First-principles data

Within DFT-PBEsol, TiRu5 (space group Cmmm) (remark: without LO-TO splitting) is found to have a highest zone-center phonon of 254 cm-1. CaMg₅Bi₄ (space group No. 164) was studied in PET-OMAD-S (machine-learned potential) (remark: without LO-TO splitting), where its highest zone-center phonon equals 228 cm-1. Within MACE-MPA-0 (machine-learned potential), TiCo₂Al₂ (space group No. 139) (at 4 GPa) (remark: doubtful: it relaxed to a cell whose proportions differ from the given one's by over 8%; without LO-TO splitting) is found to have a highest zone-center phonon of 337 cm-1. CrB-type calcium monosilicide (-1% uniaxial strain along [100]) was studied in SevenNet-0 (machine-learned potential) (remark: without LO-TO splitting), where its highest zone-center phonon equals 293 cm-1. When CaSi (Cmcm) is measured, the highest zone-centre phonon is 355.9 cm⁻¹ (film, micro-Raman at room temperature). RbK₂InCl₄ (space group No. 10) was studied in DFT (LDA) (remark: without LO-TO splitting), where its highest zone-center phonon equals 169 cm-1. POFCl2 (space group P21/c) was studied in r2SCAN+D3(BJ) (remark: without LO-TO splitting), where its highest zone-center phonon equals 1326 cm-1. Within DFT-PBEsol, ordered Mo₀.₇₅W₀.₂₅O₃ (space group No. 8) (+1.2% biaxial strain in the (001) plane) (remark: without LO-TO splitting) is found to have a highest zone-center phonon of 1000 cm-1. Within PET-OMat-S (machine-learned potential), LaNi₃Cu₂ (space group No. 191) (+2.4% biaxial strain in the (0001) plane) (remark: without LO-TO splitting) is found to have a highest zone-center phonon of 284 cm-1. Within DFT-PBEsol, hafnia (HfO₂) (space group No. 31) (remark: without LO-TO splitting) is found to have a highest zone-center phonon of 693 cm-1. Experiment gives HfO2 (monoclinic, P21/c) a highest zone-centre phonon of 774 cm⁻¹ (highest Raman-active mode, Raman spectroscopy). Sr₃Ca₃GeO₈ (space group No. 12) (-1.5% biaxial strain in the (001) plane) was studied in DFT (r2SCAN) (remark: without LO-TO splitting), where its highest zone-center phonon equals 566 cm-1. Within hybrid DFT (HSE06), Y2In2AlN5 (space group R-3m) (remark: without LO-TO splitting) is found to have a highest zone-center phonon of 660 cm-1. CdNiC2O6 (space group R-3) (+1% biaxial strain in the (0001) plane) was studied in hybrid DFT (HSE06) (remark: without LO-TO splitting), where its highest zone-center phonon equals 1453 cm-1. Sc4C2SbP (space group P-6m2) was studied in PET-OMat-S (machine-learned potential) (remark: without LO-TO splitting), where its highest zone-center phonon equals 528 cm-1. Nb₂TiSiC₄ (space group No. 156) (+1.5% shear strain between [1-100] and [0001]) was studied in DFT-PBEsol (remark: without LO-TO splitting), where its highest zone-center phonon equals 704 cm-1. Within DFT-PBEsol, lithium peroxide (LiO) (space group No. 136) (-2% biaxial strain in the (001) plane) (remark: without LO-TO splitting) is found to have a highest zone-center phonon of 881 cm-1. Experimentally, unstrained LiO (P63/mmc) has a highest zone-centre phonon of 788 cm⁻¹ (powder, Raman). B₄N₂PAs (space group No. 160) (+0.8% uniaxial strain along [11-20]) was studied in DFT-PBEsol (remark: without LO-TO splitting), where its highest zone-center phonon equals 1064 cm-1. Within MACE-MPA-0 (machine-learned potential), TiRhCu₂ (space group No. 129) (remark: without LO-TO splitting) is found to have a highest zone-center phonon of 263 cm-1. Within DFT (r2SCAN), K2SnCl2I4 (space group C2/m) (remark: without LO-TO splitting) is found to have a highest zone-center phonon of 270 cm-1. AuInSn2 (space group P4/mmm) was studied in DFT-PBEsol (remark: without LO-TO splitting), where its highest zone-center phonon equals 109 cm-1. Within DFT (r2SCAN), Heusler FeCo₂Ga (remark: without LO-TO splitting) is found to have a highest zone-center phonon of 268 cm-1. Ga₂AlAsSb₂ (space group No. 156) was studied in PET-MAD-S 1.6 (machine-learned potential) (remark: without LO-TO splitting), where its highest zone-center phonon equals 358 cm-1. Within DFT (r2SCAN), CsNaCdS2 (space group I-4m2) (remark: without LO-TO splitting) is found to have a highest zone-center phonon of 292 cm-1. Within MACE-MPA-0 (machine-learned potential), Ti₂CuAl₃ (space group No. 166) (+0.75% biaxial strain in the (11-20) plane) (remark: without LO-TO splitting) is found to have a highest zone-center phonon of 456 cm-1. MgLu₂GeO₆ (space group No. 146) (+1.2% biaxial strain in the (0001) plane) was studied in DFT-PBEsol (remark: without LO-TO splitting), where its highest zone-center phonon equals 645 cm-1. HfZrS₂Se₂ (space group No. 8) (+3% uniaxial strain along [010]) was studied in PET-MAD-S 1.6+D3(BJ) (machine-learned potential) (remark: without LO-TO splitting), where its highest zone-center phonon equals 295 cm-1. Within DFT (r2SCAN), Ta₂FeCoPt₄ (space group No. 65) (on the lattice of Ta2FeCoNi4) (remark: without LO-TO splitting) is found to have a highest zone-center phonon of 339 cm-1. RbAg₃Te₂ (space group No. 164) was studied in optPBE-vdW (remark: doubtful: it relaxed to a cell whose proportions differ from the given one's by over 8%; without LO-TO splitting), where its highest zone-center phonon equals 211 cm-1. Within PET-OMAD-S (machine-learned potential), δ-NbNi₃ (-2% uniaxial strain along [010]) (remark: without LO-TO splitting) is found to have a highest zone-center phonon of 278 cm-1. Within DFT (r2SCAN), Zr₃Ti₃Ge₂Sb (space group No. 189) (remark: without LO-TO splitting) is found to have a highest zone-center phonon of 297 cm-1. hexagonal tungsten disilicide (-0.8% uniaxial strain along [11-20]) was studied in DFT-PBEsol (remark: without LO-TO splitting), where its highest zone-center phonon equals 422 cm-1. As measured, WSi2 (I4/mmm) has a highest zone-centre phonon of 450 cm⁻¹ (film, Raman scattering). Within hybrid DFT (HSE06), ScInAuAl (space group No. 47) (on the lattice of ScInGaAl) (remark: without LO-TO splitting) is found to have a highest zone-center phonon of 284 cm-1. Within PET-OMat-S (machine-learned potential), MgZrFe4 (space group F-43m) (remark: without LO-TO splitting) is found to have a highest zone-center phonon of 321 cm-1.